{"formula": "chalcopyrite CuInS2", "sg": "I-42d", "case": "Sb substituting for In, 1 in 8", "xc": "r2SCAN", "lattice parameter along the a axis [angstrom]": 5.547, "c lattice constant [angstrom]": 11.17, "average bond length at the dopant site (4 nearest neighbors) [angstrom]": 2.651, "relative change in volume per atom [%]": 1.313}
{"formula": "tantalum(IV) oxide(010)", "sg": "P21/c", "case": "film 4.8 angstroms in thickness", "xc": "r2SCAN", "γ_surf [J m⁻²]": 1.44}
{"formula": "delafossite silver indium oxide", "case": "Cr(Ag) center, 14.3% Cr-doped", "xc": "r2SCAN", "lattice parameter along the a axis [angstrom]": 3.285, "c lattice constant [angstrom]": 18.90, "average bond length at the dopant site (2 nearest neighbors) [angstrom]": 1.989, "relative change in volume per atom [%]": -0.241}
{"formula": "MAX-phase Ti2GaC", "xc": "PBEsol", "average DOS within approximately ±0.4 eV of the Fermi level [states/eV per atom]": 0.380}
{"formula": "Ag7Cu2", "sg": "P-1", "case": "(100) surface, 9.3 Å film", "xc": "LDA", "average DOS within approximately ±0.2 eV of the Fermi level [states/eV per atom]": 0.264}
{"formula": "ordered Sn0.25Ge0.75(110)", "sg": "I-42d", "case": "d_slab = 6.3 Å, hydrogen termination", "xc": "PBEsol", "VBM depth below vacuum [eV]": 4.57}
{"formula": "Sc5Ru4In(101)", "sg": "P4/mmm", "case": "film 6.3 angstroms in thickness", "xc": "r2SCAN+rVV10", "γ_surf [J m⁻²]": 2.26}
{"formula": "Pt8Ag", "sg": "P-31m", "case": "(0001) surface, 6.8 Å film", "xc": "PBEsol", "vacuum work function [eV]": 5.83}
{"formula": "FeSbSe", "sg": "P21/c", "xc": "HSE06", "E_form [eV/atom]": 0.03}
{"formula": "wolframite-type indium orthovanadate", "sg": "P2/c", "case": "Pb(In) center, 1/4 substitution", "xc": "HSE06", "calculated maximum gap around the Fermi energy [eV]": 1.574, "calculated energy separation between the highest filled and lowest empty states [eV]": 0.000}
{"formula": "Cd3ZnSn2O8", "sg": "Pm", "xc": "DD-r2SCANH", "calculated maximum gap around the Fermi energy [eV]": 3.027, "calculated energy separation between the highest filled and lowest empty states [eV]": 3.027}
{"formula": "6R-calcium disilicide(11-20)", "sg": "R-3m", "case": "film 3.9 angstroms in thickness", "xc": "PBEsol", "calculated electronic band gap [eV]": 0.00, "expt.": "bulk CaSi2 (6-layer polytype, R-3m): band gap = 0 eV (metallic, no gap)"}
{"formula": "CaPd2Zn2", "sg": "I4/mmm", "case": "neutral V(Zn) center (4-fold site), 30-site supercell", "xc": "PBEsol", "average DOS within approximately ±0.4 eV of the Fermi level [states/eV per atom]": 0.327}
{"formula": "Hf4Zr2MnZn5", "sg": "Cm", "xc": "PBEsol", "atomic volume [A^3/atom]": 17.1}
{"formula": "BaZnOS", "sg": "P3m1", "xc": "r2SCAN", "atomic volume [A^3/atom]": 21.4, "expt.": "BaZnOS (Cmcm): volume = 19.47 Å³/atom (240 K, diffraction)"}
{"formula": "SrH4N2", "sg": "I41/amd", "case": "(001) surface, 13.6 Å film", "xc": "HSE06", "calculated electronic band gap [eV]": 3.38}
{"formula": "CaNb3O8", "sg": "P1", "case": "Ti substituting for Nb (site 3 of 3), 1 in 9", "xc": "r2SCAN", "average DOS within approximately ±0.4 eV of the Fermi level [states/eV per atom]": 0.168, "spin polarization around the Fermi energy [%]": 50.89, "net spin magnetic moment per cell [Bohr magnetons]": 1.964, "largest local spin magnetic moment μ_spin [Bohr magnetons]": 0.382}
{"formula": "HfZrSn", "sg": "P4/nmm", "case": "Ga substituting for Sn, 1 in 8", "xc": "PET-MAD-S 1.6 (machine-learned potential)", "energy of substitution [eV]": 0.14}
{"formula": "Ca5Mg", "sg": "P4/mmm", "case": "neutral O(i) center, 24-site supercell", "xc": "PBEsol", "average DOS within approximately ±0.4 eV of the Fermi level [states/eV per atom]": 1.072}
{"formula": "Na5HCl3F", "sg": "Cm", "xc": "vdW-DF2", "remark": "doubtful: it includes the strain energy of another functional's geometry", "mixing energy relative to Na5HF4 and Na5HCl4 in the C2/m structure [meV per atom]": 33.28}
{"formula": "K2LaO6I", "sg": "Fm-3m", "case": "neutral V(O) center, pure-element reservoirs, 40-atom supercell", "xc": "r2SCAN", "defect formation energy [eV]": 2.60}
{"formula": "InPd4Bi3", "sg": "Imm2", "xc": "PBEsol", "average DOS within approximately ±0.4 eV of the Fermi level [states/eV per atom]": 0.503, "G_VRH [GPa]": 24.75, "Young's modulus E in the Hill approximation [GPa]": 68.85, "highest phonon frequency at q = 0 for the cell used in the calculation [cm⁻¹]": 195.6, "Poisson's ratio (Hill)": 0.391, "polycrystalline longitudinal sound velocity [km s⁻¹]": 3.499}
{"formula": "Ag2InBS4(100)", "sg": "I-4", "case": "film 13.9 angstroms in thickness", "xc": "HISS", "calculated smallest direct gap [eV]": 2.864}
{"formula": "Ti4Nb3(110)", "sg": "I4/mmm", "case": "film 11.5 angstroms in thickness", "xc": "HISS", "remark": "doubtful: it includes the strain energy of another functional's geometry", "γ_surf [J m⁻²]": 2.08}
{"formula": "Na2PdO3", "sg": "C2/m", "case": "Ca(Na) center (site 2 of 3), 1/12 substitution", "xc": "AM05", "remark": "doubtful: it includes the strain energy of another functional's geometry", "energy of substitution [eV]": -2.58}
{"formula": "ZrMoS4", "sg": "P-3m1", "case": "Br substituting for S (site 4 of 4), 1 in 32", "xc": "r2SCAN", "average DOS within approximately ±0.4 eV of the Fermi level [states/eV per atom]": 0.304}
{"formula": "Co(dca)2", "sg": "Pnnm", "xc": "PBEsol", "lattice parameter along the a axis [angstrom]": 6.685, "unit-cell edge length b [angstrom]": 6.696, "c lattice constant [angstrom]": 7.022, "expt.": "a = 5.975, b = 7.043, c = 7.404 Å (123 K, diffraction, on the paper's own axes)"}
{"formula": "Ca2Cu3ZnGe4", "sg": "P-4m2", "case": "neutral V(Ca) center, pure-element reservoirs, 30-atom supercell", "xc": "LDA", "remark": "doubtful: it includes the strain energy of another functional's geometry", "defect formation energy [eV]": 4.29}
{"formula": "AuZn5(10-10)", "sg": "P-62m", "case": "film 8.2 angstroms in thickness", "xc": "PBEsol", "γ_surf [J m⁻²]": 1.06}
{"formula": "chalcopyrite zinc tin diarsenide", "xc": "PBEsol", "atomic volume [A^3/atom]": 25.0, "expt.": "volume = 25.04 Å³/atom (diffraction)"}
{"formula": "Hf2TiIrO8", "case": "(010) film, about 10 Å thick ({110} on the underlying tetragonal axes)", "xc": "LDA", "remark": "doubtful: the smearing may have much effect on the result", "magnetization M [μB per atom]": 0.03}
{"formula": "PtNi2CuAl4", "sg": "P4mm", "xc": "mBEEF", "average DOS within approximately ±0.4 eV of the Fermi level [states/eV per atom]": 0.330}